Calculated properties

| compound | symmetry | case | functional | calculated E$_{g}$^dir [eV] | measured |
|---|---|---|---|---|---|
| rock-salt CaSe | Fm-3m | - | GW (G0W0@PBE) | 4.620 | smallest direct gap 4.9 eV (NaCl structure, 2 K, at X) |
| anatase titanium(IV) oxide | - | +2% biaxial (001) strain at constant perpendicular cell length | PBE | 2.299 | unstrained TiO2 (anatase, I41/amd): smallest direct gap 3.5 eV |
| antifluorite disodium selenide | Fm$\bar{3}$m, #225 | - | GW (G0W0@PBE) | 3.690 | - |
| calcite-type scandium orthoborate | R$\bar{3}$c, #167 | - | PBE0 | 7.131 | - |
| trigonal GaSc$_{2}$N$_{3}$ | P$\bar{3}$m1, #164 | - | WC | 1.949 | - |
| B2NP | P-4m2 | - | LDA | 0.354 | - |
| PtS | P42/mmc | - | PBEsol | 0.521 | band gap 0.64 eV (thermal gap) |
| hexagonal BiBaLi | P6$_{3}$/mmc, #194 | fixed LiBaSb cell | GW (G0W0@PBE) | 1.010 | - |
| rhombohedral germanium(II) telluride | - | at p = 2 GPa | SCAN | 0.304 | - |
| tetragonal InBN$_{2}$ | P$\bar{4}$m2, #115 | biaxially strained by +1% in the (110) plane | PBEsol | 0.652 | - |
| zinc-blende aluminium arsenide | - | -3.6% [110] uniaxial strain, lateral dimensions fixed | LDA | 1.772 | unstrained AlAs (zincblende, F-43m): smallest direct gap 3.14 eV (300 K, transmission) |
| rock-salt strontium monoxide | - | biaxially strained by -0.5% in the (111) plane | GW (G0W0@PBE) | 4.997 | SrO (Fm-3m): smallest direct gap 5.79 eV (at X, at an unstated temperature, by optical measurements, on a single crystal) |
| trigonal yttrium oxide sulfide | P$\bar{3}$m1, #164 | fixed La$_{2}$O$_{2}$S cell | GW (G0W0@PBE) | 4.024 | - |
| orthorhombic AlInPAs | Pmm2, #25 | biaxially strained by -1% in the (001) plane | RPBE | 0.875 | - |
| zinc gallium oxide spinel | - | - | PBEsol | 2.664 | - |
| InAlN2 | P3m1 | -0.8% biaxial strain in the (0001) plane | PBEsol | 0.923 | Al0.5In0.5N (alloy, wurtzite, P63mc): optical gap 2.56 eV (film, sputtered on sapphire, degenerate n-type 10^20-10^21 cm-3, Burstein-Moss shifted) |
| O3-ScNaO$_{2}$ | - | at p = 2 GPa | mBJ | 6.146 | - |
| delafossite copper scandium oxide | R$\bar{3}$m, #166 | - | r2SCAN | 2.478 | optical gap 3.88 eV (3-layer polytype, powder, UV-vis absorption spectra) |
| tetragonal Zn$_{2}$MgO$_{3}$ | I$\bar{4}$m2, #119 | biaxially strained by +1% in the (100) plane | HSE06@PBE | 3.165 | Zn2MgO3 (alloy, P63mc): band gap 3.99 eV (film, optical transmission) |
| cubic BaF2 | Fm-3m | -3% biaxial strain in the (111) plane | LDA | 6.763 | unstrained BaF2 (Fm-3m): smallest direct gap 11.0 eV (far-UV reflectance) |
| zinc-blende ZnS | F-43m | - | HSE06 | 3.493 | band gap 3.6 eV (β, 0 K) |
| thallium indium sulfide-II | - | - | r2SCAN | 1.575 | TlInS2 (layered, C2/c): smallest direct gap 2.58 eV (10 K, absorption and reflection spectroscopy) |
| tetragonal SnSi$_{3}$ | P$\bar{4}$m2, #115 | - | GW (G0W0@PBE) | 0.942 | - |
| wurtzite boron monophosphide | - | at p = 8 GPa | HSE06@PBE | 3.606 | BP (F-43m): smallest direct gap 4.25 eV (film, photo- and electroreflectance) |